Calculated properties

According to GGA-PBE, zinc-blende CdS (F-43m) (at 2 GPa) has a volume of 25.3 Å³/atom. When CdS (F-43m) at ambient pressure is measured, the volume is 24.81 Å³/atom (diffraction). According to r²SCAN+D3(BJ), Sb2O3 (Fd-3m) (+0.5% biaxial strain in the (001) plane) has a volume of 17.0 Å³/atom. Experiment gives unstrained Sb2O3 (Fd-3m) a volume of 17.10 Å³/atom (diffraction). At the GGA-PBEsol level, C4Si3Sn (P3m1) (ε_biax = -1.5% in the (0001) plane) shows a volume of 11.4 Å³/atom. According to GGA-PBEsol, N6RuSc5 (P-3m1) has a volume of 10.8 Å³/atom. According to r²SCAN, alpha-Ti (P63/mmc) has a volume of 17.3 Å³/atom. In experiments on it, the volume is 17.64 Å³/atom (diffraction). At the PET-MAD-S 1.6 (machine-learned potential) level, CdKN2Y (P-4m2) shows a volume of 22.6 Å³/atom. According to SCAN, delta-AuSn (ε_biax = -4.5% in the (11-20) plane) has a volume of 21.5 Å³/atom. In experiments on unstrained AuSn (P63/mmc), the volume is 22.35 Å³/atom (diffraction). According to BLYP, Pb6S3Se2Te (P4/mmm) has a volume of 31.7 Å³/atom. According to GGA-PBE, MoO6W (P2_1) (ε_biax = -2% in the (001) plane) has a volume of 14.2 Å³/atom. According to AM05, C2InLa6Mg (P4/mmm) has a volume of 28.4 Å³/atom. According to r²SCAN, SiC (P3m1) has a volume of 10.3 Å³/atom. When SiC (27-layer polytype, R3m) is measured, the volume is 10.34 Å³/atom (diffraction). At the GGA-PBEsol level, O6SnSr2Ti (Fm-3m) shows a volume of 12.6 Å³/atom. At the MACE-MPA-0 (machine-learned potential) level, AlGa5N6 (R3) ([0001] axis strained uniaxially by +0.8%) shows a volume of 11.6 Å³/atom. At the LAK level, CaHfO6PbTi (Pm) (remark: doubtful: the cells may differ in a second way, such as a distortion that only some of them made, so their differences needn't come from the stated change) shows a volume of 13.7 Å³/atom. According to PET-MAD-S 1.6 (machine-learned potential), Sn2Sb2Te5 (P-1) (P-1 order with 39% unlike pairs) has a volume of 34.2 Å³/atom. According to MACE-MPA-0 (machine-learned potential), Ca3F8Sr (Pm-3m) ([111] axis strained uniaxially by +2%) has a volume of 14.9 Å³/atom.